Computed values

Calculations on the (10-10) surface of ScAlN2 (R-3m) (3.5 Å film) with PBE yield a mean nearest-neighbour (NN) spacing of 1.948 Å, a vertical distance between the film's topmost and bottommost nuclei of 2.349 Å and a smallest interatomic separation of 1.873 Å.
Calculations on Co4Ti4SbAs3 (No. 215) with PBE (remark: doubtful) yield a static dielectric constant κ of 31.0.
Calculations on AlIn2As2Sb(11-20) (No. 156) (8.6 Å film) with PBEsol yield an ionization potential (IP) of 4.95 eV.
Calculations on Al4As3P (No. 215) with HSE06 (remark: doubtful: it includes the strain energy of another functional's geometry) yield an enthalpy of mixing ΔH_mix from the F-43m end members AlAs and AlP of 6.414 meV per atom.
With PBEsol, we obtain for NiPdGeSi (No. 31) an a of 3.448 Å, a cell parameter along the b axis of 5.451 Å, a unit cell dimension c of 5.912 Å, a density of 7.945 g/cm^3, a mean nearest-neighbour (NN) spacing of 2.361 Å and a smallest interatomic separation of 2.323 Å.
Calculations on TiZrO4 (No. 4) with PBEsol yield a cell volume per atom of 10.6 A^3/atom.
Calculations on Sc2CaCO2 (No. 139) with PBE yield an a of 3.910 Å and a unit cell dimension c of 11.92 Å.
With LDA, we obtain for Sr2BrCl2I (No. 187) a ΔE_f of -2.22 eV per atom.
With RPBE, we obtain for the (100) surface of SnGeSi (Ima2) (4.1 Å film, hydrogen-capped) an electron affinity (EA) of 2.96 eV.
With MACE-MPA-0 (machine-learned potential), we obtain for MoZrLi2O6 (No. 146) a cell volume per atom of 11.3 A^3/atom.
In the lab, Ge (Fd-3m) shows a volume of 22.63 Å³/atom (298 K, diffraction). With rSCAN, we obtain for hexagonal-diamond Ge (No. 194) a cell volume per atom of 23.0 A^3/atom.
With HSE06@PBE, we obtain for the (100) surface of SnGeO4 (Cmmm) (12.9 Å film) a calculated electronic band gap of 2.34 eV.
Experimentally, bulk CuI (F-43m) has a band gap of 2.95 eV (298 K). With HSE06, we obtain for a sheet of CuI (No. 156) (3 layers) a calculated E_g^dir of 2.995 eV.
With PBE, we obtain for fcc Ir(110) (No. 225) (4.1 Å film) a N(E) within ~0.2 eV of E_F of 1.670 states/eV per atom.
Calculations on a neutral missing Cl atom (v_{Cl}) (site 1 of 3) in Cs6Cl5Br (No. 65) (24-atom cell, from the pure elements) with PBEsol yield a formation energy E_f of 4.45 eV.
With PBE, we obtain for Hf2CN (No. 123) a bulk modulus of 251 GPa.
With revPBE+D3(BJ), we obtain for the (010) surface of Li2GaAlO4 (C2/m) (5.7 Å film) an ionization potential (IP) of 5.96 eV.
Measurements on LiTaO3 (R3c) find a smallest direct gap of 4.9 eV (298 K). Calculations on ferroelectric LiTaO3 (R3c) with HSE06@PBE yield a calculated E_g^dir of 5.595 eV.
Calculations on a (11-20) film of GaP (about 8 Å thick, with As for the outermost P) with PBEsol yield a calculated E_g^dir of 1.814 eV.
Experimentally, SnS2 (2H polytype, hexagonal layered, P-3m1) has an electron affinity of 4.16 eV (single crystal, (001) face, 300 K, IPES and XPS secondary electron cut-off). With PBE, we obtain for the (001) surface of SnS2 (Fd-3m) (7.9 Å film) an electron affinity (EA) of 5.01 eV.
With LDA, we obtain for the (11-20) surface of ilmenite-type MgSnO3 (R-3) (5.2 Å film) a calculated E_g^dir of 2.060 eV.
Calculations on the (010) surface of Ga2AlAsSb2 (Imm2) (4.3 Å film) with PBE yield an E_surf of 0.41 J m-2.
Calculations on a (100) film of TiZrSi2 (about 7 Å thick (on the ordered crystal's own axes), with W for the outermost Ti) with r2SCAN yield a calculated electronic band gap of 0.00 eV.
Calculations on a Zn-on-Al substitution (Zn_{Al}) in CuAl2 (No. 164) (1 in 18) with PBEsol yield a N(E) within ~0.4 eV of E_F of 0.274 states/eV per atom.